First-principles data

When zinc orthotellurate (space group R3, no. 146) is calculated with evGW0 from PBE, the evGW0 direct band gap is 3.86 eV.
When cesium magnesium hydride (Cs₂MgH₄) (space group Pnma, no. 62) is calculated with DFT-HSE06, the calculated Eg is 4.86 eV.
We ran DFT-PBEsol on titanium niobium copper germanide (Ti₂Nb₂CuGe) (space group F222, no. 22) and found that its density ρ is 7.34 g cm⁻³ and its total DOS at the Fermi energy is 1.09 per eV per atom.
We ran PBEsol with the coupling to phonons on intermetallic PdPt₄Cd₄ (space group I4/mmm, no. 139) and found that its linear specific heat coefficient is 8.99 mJ/(mol K²).
We ran DFT-r2SCAN on Zr3N4 (space group R-3m) and found that its high-frequency dielectric constant ε∞ is 9.73.
When germylene (space group Pnma, no. 62) is calculated with DFT-HSE06, the calculated Eg^dir is 3.36 eV.
We ran isotropic Eliashberg theory in PBEsol on CsCl-type ScCd and found that its isotropic Eliashberg Tc is 0.0 K.
When Lu2NiPd (space group P4/mmm) is calculated with linear response in r2SCAN, the e-ph coupling parameter λ from the r²SCAN meta-GGA is 0.28.
When Na₁₂BeTe₃F₈ (space group I-43m, no. 217) is calculated with DFT-r2SCAN, the elastic shear modulus is 23 GPa and the Young's modulus of elasticity is 57 GPa.
When NaCl-type lanthanum antimonide is calculated with r2SCAN+rVV10, the density ρ is 6.21 g cm⁻³, the energy above the lowest-energy combination of other phases is -270 meV per atom, the atomization energy per atom is 5.03 eV atom⁻¹ and the total DOS at the Fermi energy is 0.07 per eV per atom. Measurements on it find a cohesive energy of 913 kJ/mol, or 4.73 eV per atom (heats of formation).
We ran rev-vdW-DF2 on CsBiF4 (space group P21) and found that its calculated Eg^dir is 3.92 eV.
When Ca₃MgGe₅O₁₄ (space group P321, no. 150) is calculated with r2SCAN, of the electrons alone, at long wavelengths, the RI is 1.804 and the Δn is 0.016.
When sulfur tetrabromide (space group Pmmn, no. 59) is calculated with r2SCAN+rVV10, the density ρ is 3.78 g cm⁻³, the energy above the lowest-energy combination of other phases is 68 meV per atom and the atomization energy per atom is 1.78 eV atom⁻¹.
We ran r2SCAN+rVV10 on silver nitrate (space group R-3c, no. 167) and found that its V/N is 12.7 Å³ per atom. Experiment gives AgNO3 (Pbca) a volume of 12.97 Å³/atom (diffraction).
We ran DFT-HSE06 on rubidium palladium telluride (Rb₂PdTe₂) (space group Immm, no. 71) and found that its calculated Eg^dir is 2.05 eV.
We ran r2SCAN+rVV10 on Hg₃Nb₂O₂F₈ (space group P1, no. 1) and found that its calculated EP at the smallest direct gap is 3.41 eV.